## chalcopyrite AgGaS2 [I-42d]
r2SCAN results
calculated smallest direct gap: 1.541 eV
lab value: band gap = 2.56 eV

## HfTiSi2O8 [I-4m2, no. 119]
PBEsol results
calculated smallest direct gap: 2.788 eV

## In4AlP5 [I-4m2, no. 119]
HSE06 results
calculated smallest direct gap: 1.782 eV
lab value: Al0.2In0.8P (P63mc): band gap = 1.8 eV (nanostructure, 300 K, broad cathodoluminescence peak assigned to the shell)

## K2TeSOF4 [Cm, no. 8], in the Rb2TeSOF4 lattice
r2SCAN+D4 results
calculated smallest direct gap: 2.506 eV

## SrMg2O3 [Immm, no. 71], in the BaMg2O3 lattice
LDA results
calculated smallest direct gap: 2.861 eV

## NaNbO3 [P4mm]
SCAN results
calculated smallest direct gap: 2.885 eV
lab value: NaNbO3 (Pbcm): smallest direct gap = 4.45 eV (295 K, spectroscopic ellipsometry)

## K4IBrCl2F4 [Amm2, no. 38], under biaxial strain of -4.5% in the (001) plane
ωB97X results
calculated smallest direct gap: 8.310 eV

## MgCN2 [R-3m, no. 166], under biaxial strain of -2% in the (0001) plane
GLLB-SC results
calculated smallest direct gap: 7.080 eV

## Se2Br [C2/m, no. 12]
HSE06+D3(BJ) results
calculated smallest direct gap: 1.717 eV

## Mg2CdZnS4 [I-42m, no. 121]
HSE06 results
calculated smallest direct gap: 3.443 eV
hole mass (harmonic mean over directions): 0.529 m_e
shear modulus (Hill average): 22.97 GPa
Young's modulus (Hill average): 61.42 GPa
elastic constant C11: 81.69 GPa
elastic constant C12: 54.67 GPa

## Cd4SSe2Te [P-4m2, no. 115]
HSE06 results
calculated smallest direct gap: 1.396 eV

## Mg3MoN4 [Pmn21]
r2SCAN results
calculated smallest direct gap: 3.522 eV